PbGeI4 [C2/m] / PBE0@PBE / calculated smallest direct gap: 2.926 eV
GaB2N2P [No. 156], at 5 GPa / PBEsol / calculated smallest direct gap: 1.273 eV
SiGe [P-3m1] / GW (G₀W₀@PBE) (remark: doubtful: the step to a band edge, which was taken from another method's bands, may not hold here) / calculated smallest direct gap: 0.920 eV
rutile manganese(IV) oxide / SCAN / calculated smallest direct gap: 0.473 eV [expt.: band gap 0.26 eV (powder)]
delafossite CuInO2 [R-3m], +1% biaxial strain in the (0001) plane / AM05+U / calculated smallest direct gap: 1.135 eV
V2MoO8, 2D sheet, +1% uniaxial strain along a shortest lattice vector, other dimensions held / PBEsol / calculated smallest direct gap: 1.532 eV
cubic boron monoarsenide / r2SCAN / calculated smallest direct gap: 3.437 eV [expt.: smallest direct gap 4.12 eV (zinc blende, 300 K, spectroscopic ellipsometry)]
CdZn3S4 [P-43m] / mBJ / calculated smallest direct gap: 3.387 eV [expt.: Cd0.25Zn0.75S (alloy, P63mc): band gap 3.2 eV (film, optical absorption)]
Ga2Al4AsPSb4 [No. 156] / PBE0@PBE / calculated smallest direct gap: 1.315 eV
Ge3Si3N8 [No. 174], +3% uniaxial strain along [1-100] / HSE06 / calculated smallest direct gap: 4.443 eV
NaSbSe2 [No. 166] / r2SCAN / calculated smallest direct gap: 1.169 eV [expt.: NaSbSe2 (Fm-3m): band gap 1.3 eV (298 K, approximate)]
sodium hexafluorobismuthate [No. 225], on the lattice of NaSbF6 / GW (G₀W₀@PBE) / calculated smallest direct gap: 7.045 eV